First-principles data

MgWO4 (C2/m) by r2SCAN+U → computed E_gap 4.22 eV; vs experiment: MgWO4 (wolframite, monoclinic, P2/c): band gap = 4.06 eV
δ-TaON by r2SCAN → bulk modulus B0 221 GPa
Co2Fe5S8 (P-42m) by r2SCAN → shear modulus μ 23 GPa, Young modulus 59 GPa
MgZnO2 (P-4m2), temperature: 300 by r2SCAN → κL along c at 300 K (r2SCAN-BTE) 33.68 W/m-K
Na3CaFe2(PO4)3 (P-1) by r2SCAN+U, with HSE06's ε∞ → static dielectric constant ε0 13.0
TaMoO4 (Cmmm) by r2SCAN+U → net magnetization 0.00 Bohr magnetons per atom
BaZnClF3 (Cmc21) by r2SCAN → shear modulus μ 22 GPa, Young modulus 59 GPa
Sc2NS (P63/mmc), (10-10) face by r2SCAN → specific surface energy 1.23 J m-2